| formula | symmetry | system | method | remark | result | measured |
|---|---|---|---|---|---|---|
| In6Al2Te7S | Amm2 | - | GGA-PBEsol | - | mean atomic volume 29.6 Å³ per atom | - |
| Mn2IrGe(110) surface | F-43m | film thickness 6.2 Å | GGA-PBEsol | - | mean nearest-neighbour distance 2.492 Å; extent of the slab's atomic coordinates along the surface normal 4.564 Å; shortest interatomic distance 2.453 Å | - |
| FeB4(010) surface | Pnnm | film thickness 13.2 Å | GGA-PBEsol | - | γ_surf 3.79 J/m2 | - |
| Al4B2O | Cm | - | SCAN | - | DOS within ~0.4 eV of EF 0.061 states/eV per atom | - |
| Hf2TiS6 | C2/m | free-standing 2D crystal, 2-layer-thick film | DFT-LDA | - | valence band maximum below the vacuum level 6.28 eV | - |
| NaFeAs | P4/nmm | (100) surface, 9.7 Å film | WC | doubtful | γ_surf 1.21 J/m2 | - |
| WMo | C2/m | (100) surface, 13.3 Å film | GGA-PBEsol | - | work function Φ 4.73 eV | - |
| cochromite (CoCr2O4) | - | v_Co (q = 0) defect, pure-element reservoirs, 28-atom supercell | GGA-PBEsol | - | formation energy E_f 0.20 eV | - |
| MoCo3 | Pm-3m | (111) surface, 8.2 Å film | PET-OMat-S (machine-learned potential) | - | γ_surf 2.34 J/m2 | - |
| HfZr4Nb2N7 | C2/m | - | TPSS | doubtful: it includes the strain energy of another functional's geometry | E_f -1.61 eV/atom | - |
| ordered Ga0.5Al0.5N(11-20) surface | P3m1 | film thickness 6.3 Å | PBEsol+D3 | - | valence band maximum below the vacuum level 5.86 eV | - |
| LaCoSi(100) surface | P4/nmm | film thickness 10.0 Å | r²SCAN | - | work function Φ 2.85 eV | LaCoSi (P4/nmm): work function = 2.7 eV |
| PbSnSSe(11-20) surface | R3m | film thickness 4.2 Å | GGA-PBEsol | - | mean nearest-neighbour distance 2.665 Å; extent of the slab's atomic coordinates along the surface normal 2.097 Å; shortest interatomic distance 2.605 Å | - |
| Sr2N(11-20) surface | R-3m | film thickness 9.6 Å | GGA-PBEsol | - | work function Φ 2.27 eV | - |
| PbSO3 | P21/m | - | GGA-PBE | - | avg. distance from Pb to its 9 NNs 2.786 Å | - |
| V2CoNiSi8 | C2/m | - | GGA-PBE | - | mean atomic volume 14.1 Å³ per atom | - |
| TiAl(11-20) surface | P-6m2 | film thickness 10.1 Å | DFT-LDA | - | DOS within ~0.2 eV of EF 0.902 states/eV per atom | - |
| Sc2AlN3 | C2/m | - | PET-MAD-S 1.6 (machine-learned potential) | - | E_f -1.86 eV/atom | - |
| Pb4S3Se | Pmmm | Sb substituting for Se, 1 in 4 | GGA-PBEsol | doubtful | substitutional energy 1.84 eV | - |
| Ga4AlAs4Sb(100) surface | Imm2 | film thickness 6.2 Å | GGA-PBE | - | electron affinity χ 4.71 eV | - |
| MgCd2Zn3S3Se3 | P31m | - | PBE+D3(BJ)+U | - | mean atomic volume 23.0 Å³ per atom | - |
| GeTiO4 | P321 | - | optB88-vdW | doubtful: the cell isn't fully relaxed | mean atomic volume 19.2 Å³ per atom | - |
| ScGaAl2N4 | Pm | Mg_Sc defect, biaxially strained by +3% in the (010) plane ({11-20} in parent hexagonal indices), 1 out of 4 replaced | revPBE | - | total magnetization of the cell 0.993 Bohr magnetons; largest single-site spin moment (m_max) 0.232 Bohr magnetons | - |
| SrAgAu4 | Cmmm | - | GGA-PBE | - | DOS within ~0.4 eV of EF 0.355 states/eV per atom; ΔH_mix relative to SrAg5 (P6/mmm) and SrAu5 (P6/mmm) -28.09 meV atom⁻¹ | - |
| ZrO2 | Pca21 | (100) surface, 7.9 Å film | MACE-MPA-0+D3(BJ) (machine-learned potential) | doubtful: the cells may differ in a second way, such as a distortion that only some of them made, so their differences needn't come from the stated change | γ_surf 1.35 J/m2 | ZrO2 (amorphous): mean surface energy = 0.5 J/m² (surface in air, drop solution calorimetry) |
| InGaZnO4(11-20) surface | R3m | film thickness 8.3 Å | AM05 | doubtful: it includes the strain energy of another functional's geometry | γ_surf 1.14 J/m2 | - |
| ordered Ge0.4Si0.6(001) surface | C2/m | 10.6 Å slab, dangling bonds saturated with H | HSE | - | electron affinity χ 3.36 eV | - |
| Ti2HfCN2 | C2 | - | PBE+D3(BJ)-ATM | - | DOS within ~0.4 eV of EF 0.350 states/eV per atom | - |
| CdInAlO4 | R3m | Ga substituting for Cd, 1 in 4 | GGA-PBE | - | unit-cell edge length a 3.358 Å; c 26.90 Å; mean dopant–neighbour distance over the 4 closest atoms 1.899 Å; relative change in mean atomic volume -1.546 % | - |
| ZnO | P4_2/mnm | - | GGA-PBE | - | unit-cell edge length a 5.623 Å; c 3.287 Å; ρ_calc 5.201 g/cm³; mean nearest-neighbour distance 1.971 Å; shortest interatomic distance 1.971 Å | ZnO (zincite, P63mc): density = 5.68 g/cm³ (specific gravity) |
| ordered W0.25Mo0.75(0001) surface | R-3m | film thickness 5.4 Å | GGA-PBEsol | - | mean nearest-neighbour distance 2.521 Å; extent of the slab's atomic coordinates along the surface normal 3.942 Å; shortest interatomic distance 2.491 Å | - |
| Ti2Pt2AlAs | Pmn2_1 | As_Al (q = 0) defect, pure-element reservoirs, 24-atom supercell | MACE-MPA-0 (machine-learned potential) | - | formation energy E_f 0.25 eV | - |